Computed values

Within revPBE+D3(BJ), In5N2Sb3 in I-4m2, #119 (under biaxial strain of +0.8% in the (001) plane) is found to have a density of states within about 0.2 eV of the Fermi level of 0.353 states/eV per atom.
Ti2VHfO8 in Cmm2, #35 was studied in SCAN, where its largest spin moment on one atom equals 0.965 μB.
SnPbLi2 in P4/mmm, #123 (+1.5% uniaxial strain parallel to [110]) was studied in PBE (remark: doubtful), where its energy relative to the unstrained cell equals 0.661 meV/atom.
Ag2Ga2Se3Te in P3m1 was studied in r²SCAN+D3(BJ), where its formation energy equals -0.06 eV per atom.
Within PBE0@PBE, Rb2GeSe3 in C2/m (-1.6% uniaxial strain along [001]) is found to have a computed smallest direct gap of 3.242 eV.
Within r2SCAN, TaFeSr2O6 in P4/mmm, #123 is found to have a volume of 12.7 Å³ per atom. As measured, TaFeSr2O6 (P21/c) has a volume of 12.57 Å³/atom (diffraction).
Within PBEsol, AgLuRb2I6 in Fm-3m, #225 is found to have a density of 4.983 g/cm³, a mean distance to the nearest neighbour of 3.174 Å, a lattice constant a of 11.74 Å and a mean distance from the Rb site to its 12 nearest neighbours of 4.152 Å.
CdMg2PI2Cl in P4/mmm, #123 (-1% uniaxial strain parallel to [001]) was studied in PBE, where its lattice constant a equals 5.692 Å, its lattice constant c equals 5.792 Å, its density equals 4.259 g/cm³, its mean distance to the nearest neighbour equals 2.846 Å, its shortest distance from Cl to its first shell of neighbours equals 2.846 Å and its longest distance from Cl to its first shell of neighbours equals 2.846 Å.